First-principles data

With PBEsol, we obtain for rhombohedral strontium zirconate (space group R3m, #160) an orientationally averaged electronic relative permittivity εr,∞ of 4.585, a long-wavelength refractive index n∞ averaged over polarisation directions of 2.141 and a refractive index difference ne − no of -0.012.
Calculations on zinc-blende BP (space group F-43m) with LDA yield an orientationally averaged electronic relative permittivity εr,∞ of 9.178. Measurements on BP (F-43m) find an electronic permittivity of 8.2 (zinc-blende).
Calculations on trigonal sodium palladium carbide (Na2PdC2) (space group P-3m1, #164) (under biaxial strain of +2% in the (0001) plane) with PBEsol (remark: doubtful) yield an orientationally averaged electronic relative permittivity εr,∞ of 7.898 and a long-wavelength refractive index n∞ averaged over polarisation directions of 2.810.
Calculations on defect chalcopyrite cadmium gallium telluride with PBE (remark: doubtful) yield an orientationally averaged electronic relative permittivity εr,∞ of 9.925 and a long-wavelength refractive index n∞ averaged over polarisation directions of 3.150. Experiment gives it a refractive index of 3 (spectroscopic ellipsometry).